Computed values

According to GGA-PBE, cubic CuSe₂ [Pa3̄] has an atomic volume of 19.6 Å³/atom. Experiment gives CuSe2 (Pnnm) a volume of 19.43 Å³/atom (diffraction).
At the GGA-PBE level, an isolated sheet of rhombohedral CrPI [R3m] (layer count 4) (remark: doubtful) shows a work function of 4.38 eV.
According to GGA-PBE, a (001) slab of orthorhombic NaTaO₃ [Pnma] (t_film = 5.5 Å) has a surface energy γ of 0.85 J/m2.
According to GGA-PBE, a neutral Sc vacancy (site 2 of 2) in YSc2AlN4 [P2/m] (32-atom cell) (remark: doubtful: the moment doesn't fit the electron count, so bands are partly filled on this k-mesh) has a total spin moment ms of the cell of 1.174 Bohr magnetons and a largest local magnetic moment (spin contribution) of 0.245 Bohr magnetons.
According to GGA-PBEsol, cubic NbAl₁₂ [Im3̄] has a unit-cell parameter a of 7.618 Å, a calculated density of 3.130 g cm⁻³, an avg. NN distance rNN of 2.756 Å and a closest atom–atom distance of 2.756 Å.
At the PET-OMat-S (machine-learned potential) level, a (001) slab of tetragonal Fe₂NiO₃ [I4/mmm] (t_film = 6.5 Å) shows a surface energy γ of 0.58 J/m2.
At the r²SCAN level, the V_In⁰ defect (site 1 of 6) in triclinic In₃As₂Sb [P1] (24-atom simulation cell) shows a mean radial displacement of the defect's first coordination shell (positive outward) of -0.630 Å and a maximum change in position of a host atom of 2.247 Å.
According to r²SCAN, a (100) slab of tetragonal ThRh₂Si₂ [I4/mmm] (t_film = 6.1 Å) has a work function of 4.11 eV.
According to HSE, an isolated sheet of hexagonal WS₂ [P6₃/mmc] (1L) has a theoretical band gap of 2.42 eV. Measurements on WS2 (monolayer, P63/mmc) find a band gap of 2.62 eV (monolayer, 77 K, scanning tunnelling spectroscopy).
At the PBEsol+D3(BJ) level, 2H-PbI2 [P-3m1] shows an atomic volume of 37.6 Å³/atom. In experiments on it, the volume is 41.79 Å³/atom (diffraction).
At the SevenNet-l3i5 (machine-learned potential) level, a (010) slab of monoclinic RbK₅Cl₆ [C2/m] (t_film = 6.7 Å) shows a surface energy γ of 0.27 J/m2.
At the PBE+D3(BJ) level, a (112̄0) slab of trigonal Cd₂SSe [P3m1] (t_film = 4.3 Å) (remark: doubtful: it includes the strain energy of another functional's geometry) shows a surface energy γ of 0.40 J/m2.